First-principles data

We ran PBE on SrPbTi2O6 (P4/mmm) and found that its lattice parameter along the a axis is 3.951 Å, its c lattice constant is 7.910 Å, its ρ is 6.541 g cm⁻³, its average nearest-neighbor distance ⟨dNN⟩ is 2.134 Å, its distance from lead to the closest atom in its first coordination shell is 2.794 Å and its distance from lead to the furthest atom in its first coordination sphere is 2.825 Å.

When MgZnSSe (P3m1) is calculated with CHGNet 0.3.0+D3(BJ) (machine-learned potential), the Voigt–Reuss–Hill shear modulus is 10.28 GPa, the Young's modulus E in the Hill approximation is 29.07 GPa, the c11 is 73.18 GPa, the c12 is 50.52 GPa, the c13 is 44.15 GPa and the c33 is 84.77 GPa.

When a 2D sheet of CoCrS2Br2 (biaxial strain ε∥ = +0.8%) is calculated with PBEsol, the magnetic moment is 0.50 μB/atom.

When B2 FeCo (Pm-3m) is calculated with PBEsol, the E_form is -0.03 eV per atom.

We ran r2SCAN on ScGa2AlN4 (P3m1) and found that its average electron effective mass is 0.24 m0.

We ran rev-vdW-DF2 on MoWO5 (I4mm) (under an applied pressure of 10 GPa) and found that its density of states N(E) averaged over approximately EF ± 0.2 eV is 0.432 states/eV per atom.

We ran PBE on CaLaAg4Ge4 (C2/m) and found that its ρ is 7.066 g cm⁻³, its average nearest-neighbor distance ⟨dNN⟩ is 2.715 Å, its lattice parameter along the a axis is 11.88 Å, its b is 4.384 Å, its c lattice constant is 8.738 Å and its lattice parameter β (conventional cell) is 111.5 °.

As measured, Pt (Fm-3m) has a volume of 15.09 Å³/atom (diffraction). When hexagonal close-packed platinum is calculated with PET-MAD-S 1.6 (machine-learned potential), the V/N is 15.5 Å^3/atom.

When Sn5C7Si4 (P3m1) is calculated with PBEsol, the E_form is 0.84 eV per atom.

When ZrNbN2 (P4/mmm) (-1.5% biaxial strain in the (001) plane) is calculated with r2SCAN, the density of states N(E) averaged over approximately EF ± 0.2 eV is 0.395 states/eV per atom and the mean magnitude of the group velocity on the Fermi surface is 9.127 10⁵ m/s.

When ordered W0.5Mo0.5 (R-3m) is calculated with PBEsol (remark: doubtful: it includes the strain energy of another functional's geometry), the relative energy vs. the P4/mmm polymorph is 406.1 meV/atom.

When MgZn2O3 (Cm) (Cm configuration, 39% heteroatomic pairs) is calculated with MACE-MPA-0+D3(BJ) (machine-learned potential), the total energy minus that of the Cm configuration in which 44% of pairs are unlike is 2.120 meV/atom.

We ran PBEsol on Zr2CoAuSn2 (R3m) and found that its bulk modulus B is 132 GPa.

When Fe2Pt3Ni3 (Cmmm) (+3% strain along the [010] axis, no transverse cell relaxation) is calculated with MACE-MPA-0 (machine-learned potential), the ΔE vs. the undeformed cell is 11.50 meV/atom and the uniaxial stress σ (positive in tension) is 8.996 GPa.

When Zr2InN2 (I4/mmm) (at 2 GPa) is calculated with LDA, the density of states N(E) averaged over approximately EF ± 0.2 eV is 0.459 states/eV per atom.

We ran PBE on Ni3Zn3Sn2 (Pmm2) (-2% strain applied along the [001] axis) and found that its distance from nickel to the furthest atom in its first coordination sphere is 3.128 Å and its strain averaged over the two transverse directions is 0.807 %.